Crystal	Symmetry	Case	Theory	Remark	Result	observed
Mg2TiGeO6	R3	neutral Ge interstitial, 40-atom cell	r2SCAN meta-GGA	-	displacement d_max of the most displaced host atom 0.643 Å	-
Li₂HCl(11-20)	R-3m	15.0 Å slab	DFT (PBE)	-	electron affinity (EA) 1.82 eV	-
Y₂Ni₂Al(100)	Immm	8.3 Å slab	DFT (PBEsol)	-	γ_surf 1.54 J/m²	-
LiNbO3-type magnesium metasilicate	-	-	DFT-LDA	-	one-third of the trace of the high-frequency dielectric tensor 3.394; n_∞ (orientational average) 1.842; n_e − n_o 0.011	MgSiO3 (Pbca): electronic permittivity 2.66 (along c, 60 K, polarised infrared reflectance); MgSiO3 (clinoenstatite): refractive index 1.654 (at 589 nm, single listed index); MgSiO3 (enstatite, Pbca): size of the birefringence 0.01 (at 589 nm)
TlGaGe₂Te₂	R3m	isolated sheet, 1-layer-thick film	PBE+D3(BJ)	-	energy of cleavage 0.35 J/m²	-
Ge2Si5	P1	neutral Si vacancy (site 1 of 10), 28-atom cell	DFT (PBEsol)	-	average displacement of first-nearest-neighbor atoms away from the defect site -0.555 Å; displacement d_max of the most displaced host atom 1.940 Å	-
Al₅PAs₃Sb(010)	Cm	6.1 Å slab	r2SCAN+D3(BJ)	-	valence band maximum below the vacuum level 5.46 eV	-
Sn₂SiHfO₈	Pmmm	-	MACE-MPA-0 (machine-learned potential)	-	ΔE_f -2.38 eV per atom	-
Pt₂B(10-10)	P6₃/mmc	10.2 Å slab	DFT (PBE)	doubtful: the cells may differ in a second way, such as a distortion that only some of them made, so their differences needn't come from the stated change	work function 5.28 eV	-
Bi₂Te₂S	-	isolated sheet	DFT (PBE)	-	lattice constant a 4.286 Å; geometric thickness (center to center of the outermost atoms) 7.095 Å	-
Li₂BiAsO₆	R3	Li_As (q = 0), pure-element reservoirs, 40-atom supercell	MACE-MPA-0 (machine-learned potential)	-	formation enthalpy 5.45 eV	-
Ge3Si7	Cm	B substituting for Si (site 6 of 7), 1 in 21	DFT-LDA	-	lattice constant a 12.66 Å; length of lattice vector b 3.817 Å; c 9.346 Å; doped-site bond distance d_avg, averaged over the 4 nearest neighbours 2.046 Å; relative variation of the volume per atom -3.171 %	-
ZrTiGe₂Si₂(100)	C2	8.7 Å slab	DFT-LDA	doubtful: it includes the strain energy of another functional's geometry	γ_surf 1.73 J/m²	-
Ti₃Mo₅N₈	Pmm2	-	r2SCAN meta-GGA	-	mean density of states in a window of roughly ±0.4 eV centred on E_F 0.305 states/eV per atom	-
WMo₃Se₂Te₆	Pm	-	DFT-LDA	-	calculated largest energy gap near the Fermi level 0.729 eV; calculated energy gap between occupied and unoccupied states 0.729 eV	-
cadmium chloride	-	Va_Cl (q = 0) in a sheet, 36 atoms/cell	WC	doubtful: a missing or small moment may come from starting with too little spin, or none	total spin magnetic moment of the cell 0.000 μ_B; maximum atom-resolved spin moment 0.000 μ_B	-
Bi	-	(11-20) film, about 12 Å thick, with Sb for the outermost Bi	DFT (PBE)	-	avg. NN distance r_NN 2.923 Å; geometric thickness (center to center of the outermost atoms) 8.608 Å; nearest-neighbor distance between a substituted site and the rest of the film 3.088 Å	-
Sc₃AlN₄	R-3m	Ti_Sc (site 1 of 2), site fraction 1/12	PET-MAD-S 1.6+D3(BJ) (machine-learned potential)	-	substitution energy E_sub 0.49 eV	-
L12 LaPd3	Pm-3m	(111) surface, 4.9 Å film	SevenNet-0 (machine-learned potential)	-	γ_surf 0.94 J/m²	-
dhcp Pd	P63/mmc	(0001) surface, 11.3 Å film	DFT (PBEsol)	-	γ_surf 1.62 J/m²	Pd (fcc, Fm-3m): mean surface energy 2.1 J/m²
D03 TaW₃	-	-	PET-MAD-S 1.6 (machine-learned potential)	-	elastic-constant Debye temperature T_D 314.5 K	-
CrSe2	P63/mmc	neutral Cr vacancy, under +1% of biaxial strain in the (0001) plane, 24-atom cell, Se-rich	r2SCAN meta-GGA	doubtful: it includes the strain energy of another functional's geometry	formation enthalpy 1.78 eV	-
Rb₂SBr₃I₃	R3m	-	DFT (PBEsol)	-	lattice constant a 7.643 Å; c 18.42 Å	-
Ir2Co3	Immm	(001) surface, 12.9 Å film	DFT (PBE)	-	γ_surf 2.70 J/m²	-
zinc blende aluminum phosphide(110)	-	9.7 Å slab	HSE06 hybrid DFT	-	calculated min. direct gap 1.952 eV	bulk AlP (F-43m): smallest direct gap 3.62 eV (experimental value from Madelung's handbook)
CuPt-ordered InGaP2	R3m	(11-20) surface, 6.0 Å film	DFT (PBE)	-	valence band maximum below the vacuum level 5.30 eV	-
Ti3Co3GeSi2	P31m	neutral Ge-on-Si antisite, 27-atom cell	DFT (PBEsol)	-	mean density of states in a window of roughly ±0.4 eV centred on E_F 0.731 states/eV per atom	-
Al₄B₄Sb₅As₃	P3m1	Si_As (next to 4 B), site fraction 1/9	DFT (PBE)	doubtful	total spin magnetic moment of the cell 0.231 μ_B; maximum atom-resolved spin moment 0.025 μ_B	-
NbIn₃N₄	Pm-3m	-	DFT (PBEsol)	-	mean density of states in a window of roughly ±0.4 eV centred on E_F 0.379 states/eV per atom	-
BAl₂As₂Sb(100)	Imm2	7.8 Å slab	DFT (PBEsol)	-	calculated min. direct gap 0.680 eV	-
L12 Fe3Ni	Pm-3m	(111) surface, 6.2 Å film	DFT (PBEsol)	-	total magnetic moment per atom 2.20 Bohr magnetons per atom	-
In₄SbAs₃	P-43m	As_In (q = 0), 32 atoms/cell	DFT (PBE)	-	calculated largest energy gap near the Fermi level 0.262 eV; calculated energy gap between occupied and unoccupied states 0.262 eV	-